Calculated properties

Zn2STe (P3m1), +3% uniaxial strain along [0001], other dimensions held | sX-LDA | theoretical minimum vertical band gap 0.776 eV
rhombohedral boron arsenide (R-3m, No. 166), on the lattice of BP | GW (G0W0 from PBEsol) | theoretical minimum vertical band gap 3.113 eV [lab value: unstrained BAs (zinc blende, F-43m): smallest direct gap = 4.12 eV (300 K, spectroscopic ellipsometry)]
La4Lu2O9 (P3m1) | r2SCANh | theoretical minimum vertical band gap 5.237 eV
tetragonal SrLa2AlO (P4/mmm, No. 123) | PBEsol | formation energy from the elements -1.28 eV/atom
scheelite lanthanum niobate, -0.8% biaxial strain in the (001) plane | r2SCAN | lattice parameter a 5.363 Å | c lattice constant 11.71 Å | density 5.834 g/cm³ | mean nearest-neighbour (NN) spacing 1.968 Å | smallest first-neighbour distance of niobium 1.864 Å | d_max from Nb to its first coordination shell 1.864 Å [lab value: unstrained LaNbO4 (monoclinic, C2/c): density = 5.906 g/cm³ (powder, X-ray density, XRD unit cell)]
orthorhombic Cu2CdSnS2Se2 (Fmm2, No. 42) | PBEsol (remark: without LO-TO splitting) | top zone-centre optical mode 307 cm^-1
CsCdInBr2Cl4 (C2) | PBEsol | atomic volume 34.6 Å³ per atom
tetragonal magnesium boron nitride (P4/mmm, No. 123), -2% biaxial strain in the (001) plane | LDA | E(ε) − E(0) 9.059 meV per atom | avg. in-plane stress (+ = tension) -6.814 GPa
hexagonal SrPt5 (P6/mmm, No. 191), +2.4% biaxial strain in the (10-10) plane, other dimensions held | TASK | N(E) within ~0.2 eV of EF 0.585 states/eV per atom
tetragonal HgZn4Te5 (I-4m2, No. 119) | PBEsol (remark: without LO-TO splitting) | top zone-centre optical mode 194 cm^-1
MgCdZnSe2S (C2) | r2SCAN+D4 | mean high-frequency relative permittivity 5.339 | zero-frequency electronic refractive index (directional average) 2.311
tetragonal Ba4Ge3O10 (I4/mmm, No. 139) | r2SCAN (remark: doubtful) | directionally averaged hole effective mass (harmonic mean) 1.388 m_0
tetragonal Pd3Cd2 (I4/mmm, No. 139) | LAK | N(E) within ~0.2 eV of EF 0.273 states/eV per atom
tetragonal C2HgN2 (I-42d, No. 122), at 0.5 GPa | HSEsol | theoretical minimum vertical band gap 6.185 eV
La6Cu2SiGeSe14 (P3) | r2SCAN | frequency of the lowest Γ-point optical mode (negative values denote imaginary frequencies) 42.71 cm^-1
orthorhombic SrCu2O3 (Cmmm, No. 65), at 15 GPa | LDA | N(E) within ~0.4 eV of EF 0.286 states/eV per atom
MgCdZnTe2Se (C2) | r2SCAN | atomic volume 30.1 Å³ per atom
monoclinic Lu2BiPO8 (C2, No. 5) | SevenNet-0 (machine-learned potential) | G_VRH 36.61 GPa | E_Hill 100.9 GPa | ν (Hill average) 0.378 | polycrystalline longitudinal elastic wave velocity vl 4.764 km s⁻¹ | S-wave velocity of the polycrystalline material 2.109 km s⁻¹ | ΘD (elastic) 308.9 K
cubic Ca2PdAu (Fm-3m, No. 225), -0.5% biaxial strain in the (110) plane | MS2 | atomic volume 22.5 Å³ per atom
La2PtPdP2 (P-6m2), -1% biaxial strain in the (0001) plane | HSE06 (remark: without LO-TO splitting) | top zone-centre optical mode 295 cm^-1
trigonal SrPbMg2O2S2 (P3m1, No. 156) | r2SCAN+rVV10 (remark: without LO-TO splitting) | top zone-centre optical mode 648 cm^-1
YScZn4 (C2/m) | HSE06 | formation energy from the elements -0.24 eV/atom
Li2HfZnIn2 (I4mm) | HSE06 | N(E) within ~0.4 eV of EF 0.293 states/eV per atom | mixing energy relative to Li2HfZn3 and Li2HfIn3 in the P4/mmm structure -10.07 meV per atom
monoclinic CdZn3Se2Te2 (Cm, No. 8), +1.2% biaxial strain in the (001) plane | revPBE0 | theoretical minimum vertical band gap 2.156 eV
CsRbK2Se2 (P4mm) | r2SCAN | atomic volume 38.8 Å³ per atom
ScZrTaO6 (P42nm), -2.4% biaxial strain in the (001) plane | PBEsol | avg. in-plane stress (+ = tension) -8.943 GPa
monoclinic cadmium selenide (P2_1/m, No. 11), at 1.5 GPa | PBEsol (remark: doubtful: the gap is so narrow that the bands may be crossed or inverted) | theoretical band gap Eg 0.14 eV [lab value: CdSe (P63mc) at ambient pressure: band gap = 1.7 eV (300 K)]
tetragonal Ir3In2Al (P4/mmm, No. 123), +3.6% biaxial strain in the (001) plane, other dimensions held | r2SCAN | mean nearest-neighbour (NN) spacing 2.756 Å | smallest first-neighbour distance of aluminum 2.659 Å | d_max from Al to its first coordination shell 2.659 Å
triclinic Ag2Zn2AlGaTe6 (P1, No. 1), at 6 GPa | PBEsol | atomic volume 26.6 Å³ per atom
monoclinic Sc3HfZr2P6 (C2/m, No. 12) | HSEsol | N(E) within ~0.4 eV of EF 0.296 states/eV per atom
orthorhombic VRh2Ag (Ama2, No. 40) | r2SCAN+D3(BJ)-ATM+SOC | atomic volume 14.1 Å³ per atom
rhombohedral Nb4Cr (R-3m, No. 166) | r2SCAN | atomic volume 16.7 Å³ per atom